DFT results

With HSE06 hybrid DFT, we obtain for Al4As2NP (P-42m, #111) (biaxial ε∥ = -1%, (001) plane) a strain perpendicular to the (001) plane of 0.951 %.
Calculations on Pd2ReTi3 (P4/mmm, #123) with PET-OMat-S (machine-learned potential) yield a Voigt–Reuss–Hill shear modulus of 46.00 GPa, a modulus of elasticity (Hill average) of 126.2 GPa, an elastic stiffness constant C11 of 229.6 GPa, an elastic stiffness constant C12 of 136.1 GPa, an elastic stiffness constant C13 of 146.3 GPa and an elastic stiffness constant C33 of 173.2 GPa.
Calculations on HfNbRu4Ti2 (P4/mmm, #123) with GGA-PBEsol yield a bulk modulus of 232 GPa.
Calculations on Pb6S7Sn (R-3m, #166) with SOGGA11 yield a computed band gap of 0.00 eV.
With MACE-MPA-0 (machine-learned potential), we obtain for Lu3Y2GaN6 (P-6m2) a minimum optical phonon frequency ω_min at the Γ point (imaginary modes negative) of 70.63 cm-1.
Calculations on AgMgSr2 (R3m, #160) with r2SCAN meta-GGA yield a cell volume per atom of 38.9 Å3/atom.
With HSE06 hybrid DFT, we obtain for C2MgNa2O6 (R-3m, #166) a computed band gap of 5.52 eV.
With r2SCAN meta-GGA, we obtain for In2O3 (P63/mmc, #194) a cell volume per atom of 13.4 Å3/atom. In experiments on In2O3 (R-3c), the volume is 12.61 Å³/atom (diffraction).